Calculations on KSrBi (space group P4/nmm, No. 129) with HSE yield a calculated band gap of 1.23 eV. With GGA-PBE, we obtain for Pt5Al3 (space group Cmmm, No. 65) a formation energy of -0.90 eV per atom. Measurements on Pt5Al3 (Pbam) find a formation enthalpy of -704 kJ/mol (quoted from the de Boer and Pretorius compilations). With r2SCAN+D4, we obtain for Hg3O2I (space group P-1) a density of 9.21 g/cm³ and an energy above competing phases of 30 meV/atom. Calculations on cesium hexabromostannate (space group Fm-3m, No. 225) with GGA-PBE yield a density of 4.02 g/cm³, an energy above competing phases of -78 meV/atom and a cohesive energy of 2.70 eV/atom. With r2SCAN+rVV10, we obtain for RbScS2 (space group R-3m, No. 166) a shear modulus of 34 GPa and a Young's modulus of 85 GPa. With r2SCAN+U, we obtain for MgMn2SeF4 (space group P-4m2, No. 115) a density of 3.62 g/cm³ and an energy above competing phases of 63 meV/atom. With r²SCAN, we obtain for ScPdBe (space group P63/mmc, No. 194) (nonmagnetic calculation) a density of 5.71 g/cm³, a cohesive energy of 4.51 eV/atom and a states at Fermi level of 0.66 per eV per atom. Calculations on Ti2Fe2GeAs (space group Pmc21, No. 26) (transition: Néel) with PBE force theorem yield a Curie-Weiss temperature by the force theorem of 536 K, a magnon bandwidth by the force theorem of 300 meV and a magnon speed by the force theorem of 22.7 km/s. With LDA against the same structure, we obtain for SrTa2O6 (space group P4/mmm) (compare: structure) an energy in LDA above the lower structure in its try's report of 21 meV per atom. Calculations on Cs2RbAu3As2 (space group R-3m, No. 166) with r2SCAN+rVV10 yield a volume of 31.8 Å³ per atom. Calculations on TiReB (space group Cmcm, No. 63) with GGA-PBE yield a net magnetic moment of 0.00 μB per atom. Calculations on RhVO4 (space group P2/c) with HSE yield a calculated band gap of 1.11 eV. Calculations on double perovskite La2NiTiO6 with r²SCAN yield a formation energy of -3.21 eV per atom. Calculations on AgMgF3 (space group R-3, No. 148) with HSE yield a calculated band gap of 3.98 eV. With r²SCAN, we obtain for K3InF6 (space group P21/c) a volume of 17.6 Å³ per atom. In experiments on K3InF6 (Fd-3), the volume is 17.36 Å³/atom (diffraction). With GGA-PBE, we obtain for Li2CuO2(O2) (space group P2/m, No. 10) a density of 3.45 g/cm³, an energy above competing phases of 50 meV/atom, a cohesive energy of 3.75 eV/atom and a states at Fermi level of 0.26 per eV per atom.